DFT-PBEsol gives AgAuSn8 in C222 a volume of 26.4 Å³/atom. DFT-PBEsol predicts that Li13Ge5 in P-3m1 has a density of states within about 0.4 eV of the Fermi level of 0.167 states/eV per atom. DFT-PBE gives δ′-NbN in P6<sub>3</sub>/mmc, hexagonal (P = 10 GPa) a change in volume of -2.923 %. DFT-PBE predicts that Ge<sub>3</sub>N<sub>2</sub>P<sub>2</sub> in Pm, monoclinic (under biaxial strain of -1% in the (001) plane) has a longest distance from P to its first shell of neighbours of 2.597 Å and a strain normal to the (001) plane of 0.995 %. DFT (LDA) predicts that Sr2ZrTiO6 in P4/mmm has a volume of 12.6 Å³/atom. DFT-PBE predicts that Mg3ZnO4 in Pm-3m (+2.4% shear strain between [001] and [110]) has an energy relative to the unstrained cell of 2.187 meV/atom and a shear stress of 3.001 GPa. DFT-PBE predicts that CoFeB<sub>2</sub> in Pmn2<sub>1</sub>, orthorhombic has a lattice constant a of 2.991 Å, a lattice constant b of 5.317 Å, a lattice constant c of 3.959 Å, a density of 7.196 g/cm³, a mean distance to the nearest neighbour of 1.960 Å and a shortest distance from Fe to its first shell of neighbours of 2.127 Å. DFT-PBE predicts that ZrGeO4 in I41/a has a computed smallest direct gap of 3.999 eV. PBEsol+U predicts that TiWO<sub>4</sub> in I-4m2, tetragonal (under biaxial strain of +1.5% in the (001) plane) has a density of states within about 0.2 eV of the Fermi level of 0.347 states/eV per atom. vdW-DF-C09 gives wurtzite InSb in P6<sub>3</sub>mc, hexagonal (wurtzite-type initial configuration) (remark: doubtful) an elastic constant C44 of 14.59 GPa, a Poisson's ratio (Hill average) of 0.322, a Vickers hardness (empirical estimate) of 2.557 GPa, a longitudinal speed of sound in a polycrystal of 3.405 km/s, a transverse speed of sound in a polycrystal of 1.745 km/s and an elastic Debye temperature of 177.4 K. In the lab, InSb (F-43m) shows a Poisson's ratio of 0.298 (isotropic average of measured elastic constants), a Knoop hardness of 2.2 GPa, a longitudinal speed of sound of 3.59 km/s (293 K), a transverse speed of sound of 1.91 km/s (293 K) and a Debye temperature of 207 K. DFT (LDA) gives MoSeTe in P3m1, trigonal (shear strain of +1.5% between the [11-20] and [0001] directions) (remark: doubtful: the gap is so narrow that the bands may be crossed or inverted) a computed band gap of 0.03 eV. DFT-PBEsol predicts that Sr2HfSnS6 in P-3m1 has a volume of 23.7 Å³/atom. DFT (LDA) gives Sn3SeO6 in P-1 a mean electron mass of 0.65 m_e. HSE06@PBE predicts that AlB<sub>5</sub>N<sub>6</sub> in P-62m, hexagonal (-4.5% axial strain in the [1-100] direction) has a computed band gap of 5.03 eV. HSE06@PBE gives SnHfSi<sub>2</sub>O<sub>8</sub> in Pm, monoclinic (under biaxial strain of +2% in the (001) plane) a computed smallest direct gap of 4.222 eV. HSE06@PBE gives GaAlSe3 in Cm a computed smallest direct gap of 1.701 eV. PET-OMAD-S (machine-learned potential) predicts that AlGaO<sub>3</sub> in R-3, rhombohedral has a volume of 9.1 Å³/atom. optB88-vdW predicts that Sn<sub>4</sub>Pt in Ccce, orthorhombic has a density of states within about 0.2 eV of the Fermi level of 0.321 states/eV per atom. PET-OMat-S (machine-learned potential) gives FeKF<sub>3</sub> in P4/mmm, tetragonal (shear strain of +1.5% between the [001] and [110] directions) an energy relative to the unstrained cell of 0.243 meV/atom and a shear stress of 0.338 GPa. DFT-PBE gives trigonal Te a bulk modulus of 21 GPa. Experimentally, Te (P3221) has a bulk modulus of 23.02 GPa (hexagonal). MACE-MPA-0 (machine-learned potential) gives TiZrC<sub>2</sub> in R-3m, rhombohedral a volume of 11.8 Å³/atom. PBE0@PBE gives zinc blende ZnTe (+1.5% axial strain in the [110] direction) a computed band gap of 2.58 eV. In experiments on unstrained ZnTe (sphalerite, F-43m), the band gap is 2.2 eV. DFT-r2SCAN predicts that MnCo<sub>2</sub>Fe in P4mm, tetragonal (remark: doubtful: it includes the strain energy of another functional's geometry) has an energy of formation of 0.10 eV/atom. PET-OMat-S (machine-learned potential) predicts that ZrO2 in P42/nmc (+3% biaxial strain in the (110) plane) has an energy relative to the unstrained cell of 20.69 meV/atom and a mean in-plane stress, positive in tension of 8.793 GPa. PET-OMat-S+D3(BJ) (machine-learned potential) predicts that orthorhombic TiBaO<sub>3</sub> (+1.5% axial strain in the [001] direction) has a volume of 13.3 Å³/atom. In the lab, unstrained TiBaO3 (Amm2) shows a volume of 12.87 Å³/atom (diffraction). DFT-PBE predicts that rock-salt TiC in Fm-3m (at 6 GPa) has a volume of 10.0 Å³/atom. Experimentally, TiC (Fm-3m) at ambient pressure has a volume of 10.13 Å³/atom (diffraction). DFT-r2SCAN predicts that Sn<sub>2</sub>GeSiO<sub>8</sub> in Imm2, orthorhombic has a mean electron mass of 0.27 m_e. DFT-PBEsol predicts that BiSi<sub>2</sub>NbO<sub>8</sub> in I-4m2, tetragonal has a mean electron mass of 1.25 m_e. PBE+D3(BJ) gives GaIn<sub>3</sub>Se<sub>4</sub> in P3m1, trigonal (under biaxial strain of -2% in the (0001) plane) a lattice constant a of 3.887 Å, a lattice constant c of 16.78 Å, a density of 5.522 g/cm³, a mean distance to the nearest neighbour of 2.600 Å, a shortest distance from Ga to its first shell of neighbours of 2.514 Å and a longest distance from Ga to its first shell of neighbours of 2.622 Å. DFT-r2SCAN predicts that Al<sub>2</sub>Se<sub>3</sub> in R3, rhombohedral (under biaxial strain of +2.25% in the (0001) plane) has a lattice constant a of 6.855 Å, a lattice constant c of 19.07 Å, a density of 3.734 g/cm³, a mean distance to the nearest neighbour of 2.359 Å, a shortest distance from Se to its first shell of neighbours of 2.284 Å and a longest distance from Se to its first shell of neighbours of 2.701 Å. Experiment gives unstrained Al2Se3 (defect wurtzite, P63mc) a density of 3.91 g/cm³. DFT (LDA) gives Bi<sub>4</sub>Cr<sub>2</sub>CaSr in P4mm, tetragonal (remark: not the ground state) a net moment of 0.64 μB/atom. DFT (LDA) predicts that Cu<sub>2</sub>SeI<sub>2</sub> in Pmmm, orthorhombic (remark: without LO-TO splitting) has a top optical phonon of 243 cm-1.